Calculated properties

FeNi2Pt4 (Immm) was studied in SevenNet-0 (machine-learned potential), where its average volume per atom equals 13.8 Å³/atom.
Within r²SCAN, Pt₂CuIn₄ (R-3m, no. 166) is found to have an average volume per atom of 20.8 Å³/atom.
Within PBEsol, Ni2InZn (I4/mmm) is found to have an average volume per atom of 13.2 Å³/atom.
Within HSE06, Nb₄Co₅NiAl₂ (Amm2, no. 38) is found to have an average volume per atom of 12.9 Å³/atom.
In experiments on TiPo (P63/mmc), the volume is 22.66 Å³/atom (diffraction). TiPo (P6₃/mmc, no. 194) was studied in LDA, where its average volume per atom equals 22.4 Å³/atom.
Y₂Se₂Te (Immm, no. 71) was studied in PBEsol, where its average volume per atom equals 30.9 Å³/atom.
MgAg₂I₄ (I-42m, no. 121) was studied in r²SCAN, where its average volume per atom equals 38.0 Å³/atom.
SrTe₃ (P-42₁m, no. 113) was studied in PBEsol+D3(BJ), where its average volume per atom equals 30.0 Å³/atom.